## CdS (P3221)
PBEsol on HSE06 bands + SOC results
direction-averaged μ_e at 300 K: 247.2 cm2/V·s
electron mobility in the ab plane at 300 K: 238.2 cm2/V·s
μ_e,∥c (300 K): 265.1 cm2/V·s
measured: CdS (P63mc): electron mobility 250 cm²/(V s) (295 K), electron mobility 265 cm²/(V s) (in the basal plane, 295 K, drift mobility, time of flight)

## Ga2AlBN4 (P-42m)
PET-OMat-S (machine-learned potential) results
remark: without LO-TO splitting
highest Γ-point phonon frequency: 736 cm⁻¹